- gallium(III) phosphate(100) (#82), film 4.9 angstroms in thickness: SCAN electron affinity 5.09 eV
- Mg3Se2S (Cmc21): PBEsol static dielectric constant 7.2
- cobalt monophosphide, film with its surfaces parallel to the (001) planes, ~11 Å thick: PBE work function 5.01 eV
- L11 NiCu(10$\bar{1}$0) (#166), film 5.7 angstroms in thickness: PBEsol surface energy 2.38 J/m2
- FeTaSe$_4$ (#8), two-dimensional structure, 2 monolayers: optB88-vdW (remark: doubtful) density of states within about 0.2 eV of the Fermi level 0.290 states/eV per atom
- pyrite-type nickel disulphide(110) (#205), film 5.9 angstroms in thickness: PBEsol mean distance to the nearest neighbour 2.110 Å, distance between the film's outermost nuclei 5.625 Å, shortest distance between two atoms 2.058 Å
- ordered Bi$_2$S$_{0.5}$Se$_{2.5}$, Pb$_{Bi}$ (site 2 of 4) in a sheet, substitution level 1/8: PBE (remark: doubtful: the moment doesn't fit the electron count, so bands are partly filled on this k-mesh) net spin moment of the cell 0.778 μB, largest spin moment on one atom 0.160 μB
- NbMo$_3$C$_2$N$_2$ (#156): r2SCAN+rVV10 density of states within about 0.4 eV of the Fermi level 0.274 states/eV per atom
- Zr$_5$AgSb$_3$ (#193), Hf$_{Zr}$ (14-fold site), x_Hf = 10%: PBE lattice constant a 8.723 Å, lattice constant c 5.888 Å, mean distance from the doped site to its 14 nearest neighbours 3.242 Å, change in volume per atom -0.248 %
- PdNiGeSi (#6), neutral Ge$_{Pd}$ (site 1 of 2), 32-atom supercell: PBEsol mean outward shift of the defect site's first shell of neighbours 0.059 Å, largest shift of a host atom 0.198 Å
- chalcopyrite In$_{0.5}$Ga$_{0.5}$P(110) (#122), film 4.0 angstroms in thickness: PBEsol electron affinity 3.76 eV
- MoSeTe (#11): PBE+D3(BJ) volume 22.6 Å³/atom
- alpha-chromium sesquioxide: HSE06 computed widest gap near the Fermi level 4.497 eV, computed gap between filled and empty levels 4.497 eV, largest spin moment on one atom 2.371 μB; vs experiment: band gap = 3.4 eV, ordered moment = 2.8 μB (corundum, for Cr, neutron diffraction)
- LiSi$_2$N$_3$(110) (#36), film 9.1 angstroms in thickness: PET-OMat-S (machine-learned potential) surface energy 1.63 J/m2
- Ta (Im-3m), (110) surface, 13.9 Å film: PBE density of states within about 0.2 eV of the Fermi level 1.318 states/eV per atom
- TiHfCN (#166), B$_{C}$, x_B = 25%: PBE density of states within about 0.4 eV of the Fermi level 0.363 states/eV per atom
- hafnium(IV) oxide(100) (#137), film 3.6 angstroms in thickness: CHGNet 0.3.0 (machine-learned potential) surface energy 0.73 J/m2
- fluorite-type Al$_2$Cu, neutral Al$_{Cu}$, 24-atom supercell: r2SCAN density of states within about 0.4 eV of the Fermi level 0.259 states/eV per atom
- Sn$_3$Se$_3$S$_2$O, two-dimensional structure: PBE computed band gap 1.16 eV
- bismuth oxytelluride (#139), neutral Bi$_{Te}$, 25-atom supercell: LDA mean outward shift of the defect site's first shell of neighbours -0.006 Å, largest shift of a host atom 0.022 Å
- HfTa$_2$C$_3$(10$\bar{1}$0) (#164), film 5.5 angstroms in thickness: PBEsol density of states within about 0.2 eV of the Fermi level 0.539 states/eV per atom
- NaBi (P4/mmm), Zr substituting for Na, 1 in 16: MACE-MPA-0 (machine-learned potential) substitution energy 0.46 eV
- NiAg2 (Fmmm): r2SCAN+rVV10 (remark: doubtful) density of states within about 0.4 eV of the Fermi level 0.720 states/eV per atom
- ordered Ge$_{0.5}$Si$_{2.5}$N$_4$ (#82), neutral V$_{Si}$ (site 2 of 2), 28-atom supercell: RPBE computed widest gap near the Fermi level 2.447 eV, computed gap between filled and empty levels 0.000 eV
- lithium metagermanate (#36): PW91 volume 11.2 Å³/atom; vs experiment: volume = 10.66 Å³/atom (diffraction)
- IrCo(001) (#12), film 17.3 angstroms in thickness: RPBE work function 4.42 eV
- Ni6GaSi (P4/mmm), Pt substituting for Ni (next to 8 Ni and 4 Si), 16.7% Pt: RPBE (remark: doubtful) density of states within about 0.4 eV of the Fermi level 0.684 states/eV per atom, spin polarisation near the Fermi level -26.52 %
- BaIn$_4$Si$_3$ (#123), Ge$_{Si}$ (8-fold site), x_Ge = 16.7%: PBE density of states within about 0.4 eV of the Fermi level 0.485 states/eV per atom
- La2Zn6Sn2Ge (Amm2): r2SCAN density 7.040 g/cm³, mean distance to the nearest neighbour 2.690 Å, lattice constant a 4.273 Å, lattice constant b 13.73 Å, lattice constant c 7.883 Å, mean distance from Ge to its 5 nearest neighbours 2.593 Å
- MgCdZn2Te4 (Cm), (010) surface, 4.4 Å film: LAK electron affinity 2.87 eV
- Hf$_2$VCN$_2$(010) (#44), film 6.6 angstroms in thickness: PBEsol work function 3.12 eV
- CdSbS$_2$Br (#12), neutral V$_{Sb}$, 30-atom supercell: PBE0 (remark: doubtful) net spin moment of the cell 0.500 μB, largest spin moment on one atom 0.098 μB